DFT results

* MoRu5Si4 (P4/mmm): hybrid DFT (HSE06) atomic volume 12.6 Å3/atom
* Ta₂O₅ (Pbam), -2% uniaxial strain parallel to [100]: DFT-PBEsol atomic volume 17.2 Å3/atom [measured: unstrained Ta2O5 (Pmmm): volume 12.73 Å³/atom (diffraction)]
* RbKBrI (P4/mmm): DFT-PBEsol atomic volume 42.1 Å3/atom
* Pd₃In (Pm-3m): LAK atomic volume 17.4 Å3/atom
* MnFe₂Pt₂Ni₅ (P4/mmm), -1% uniaxial strain parallel to [100]: DFT-PBEsol atomic volume 11.8 Å3/atom
* Co5AlCu (I4mm), +0.8% biaxial strain in the (001) plane: DFT-PBEsol atomic volume 10.9 Å3/atom
* Li₂BeSn (F-43m): sX-LDA atomic volume 14.3 Å3/atom
* Ga5P3As2 (C2): DFT-PBEsol atomic volume 21.1 Å3/atom
* InSiGe₂C₃N (Pm): PET-MAD-S 1.6+D3(BJ) (machine-learned potential) atomic volume 12.2 Å3/atom
* Cu₂HgPbSe₂Te₂ (C2): DFT (r2SCAN) atomic volume 28.3 Å3/atom
* ordered Mg₀.₅Zn₀.₅S (P3m1): SCAN+rVV10 atomic volume 20.8 Å3/atom
* delafossite AgAlO₂ (R-3m), -0.8% uniaxial strain parallel to [1-100]: SOGGA11 atomic volume 11.2 Å3/atom [measured: unstrained AgAlO2 (P63/mmc): volume 11.09 Å³/atom (diffraction)]
* CoPt₂ (I4/mmm): MACE-MPA-0 (machine-learned potential) atomic volume 14.3 Å3/atom
* Hf₂Zr₆ON (Fm-3m), -1% uniaxial strain parallel to [110]: SevenNet-0 (machine-learned potential) atomic volume 18.8 Å3/atom
* La₂Au₆Si (P-3m1): hybrid DFT (HSE06) atomic volume 21.4 Å3/atom
* La₄RhAg₃ (Pmm2): PET-MAD-S 1.6 (machine-learned potential) atomic volume 27.3 Å3/atom
* Sc2PdAu (P4/mmm): DFT (r2SCAN) atomic volume 18.7 Å3/atom
* ordered Ti₀.₇₅Hf₀.₂₅C (Cmmm), -3% biaxial strain parallel to (001): GFN1-xTB (tight binding) atomic volume 10.0 Å3/atom
* C4H10NO5Re (Pca21): r2SCAN+D3(BJ) atomic volume 9.2 Å3/atom [measured: volume 9.40 Å³/atom (100 K, diffraction)]
* Zr3TaMo8 (R3m): DFT (r2SCAN) atomic volume 17.9 Å3/atom
* BaSbTe₂F (P2₁/c): r2SCAN+D3(BJ) atomic volume 31.9 Å3/atom
* TiCo5 (Cm), -0.75% biaxial strain in the (010) plane: EAM (force field) atomic volume 12.1 Å3/atom
* Ga₃NAs₂ (I-4m2), +0.8% biaxial strain parallel to (001): PET-OMat-S+D3(BJ) (machine-learned potential) atomic volume 18.7 Å3/atom
* Ti₂PdAuGa₄ (Amm2): DFT-PBEsol atomic volume 15.9 Å3/atom
* ScTa₅ (C2/m): hybrid DFT (HSE06) atomic volume 19.0 Å3/atom
* RuCuC₅N₆O (I4mm): hybrid DFT (HSE06) atomic volume 21.4 Å3/atom
* FePdB₂ (Imma), nonmagnetic calculation: DFT-PBEsol atomic volume 8.9 Å3/atom
* ZnCdS4 (P21/c): SCAN+rVV10 atomic volume 19.0 Å3/atom
* FeCoPd6 (P4/mmm), at 10 GPa: EAM (force field) atomic volume 13.4 Å3/atom
* Be4Zn2Se5Te (P3m1): DFT-PBEsol atomic volume 19.6 Å3/atom
* Ba₂Pd₆GaAs (R-3m), -0.5% uniaxial strain parallel to [0001]: MACE-MPA-0 (machine-learned potential) atomic volume 22.6 Å3/atom
* Ga₄Al₃NAs₆ (R3m): DFT (r2SCAN) atomic volume 21.0 Å3/atom